crystal; space group; functional; result; experiment
KTP-type KSnO5As; -; r2SCAN meta-GGA; magnetic moment 0.00 μB per atom; -
CdClF; R-3m, no. 166; HSE06 hybrid DFT; calculated smallest direct band-gap energy E_g,dir 4.60 eV; -
Bi2Au3Na2Rb; R-3m, no. 166; r2SCAN+rVV10; "density 8.63 g/cc; E_compound − E_competing phases 12 meV per atom; cohesive energy of the solid 2.81 eV per atom"; -
MnCd4Te5; I-4, no. 82; HSE06 hybrid DFT; calculated E_gap 1.92 eV; Cd0.8Mn0.2Te (alloy, F-43m): band gap 1.9 eV (0 K, band-edge photoluminescence)
FeVAs2; Pmc21, no. 26; r2SCAN meta-GGA; magnetic moment 0.00 μB per atom; -
Zn8Te7Se; P-42m; r2SCAN+rVV10; volume 27.4 Å3/atom; -
Sn3La2; P-1, no. 2; r2SCAN meta-GGA; bulk modulus K 55 GPa; -
ZnRhSm; Pnma, no. 62; r2SCAN meta-GGA; volume 19.3 Å3/atom; -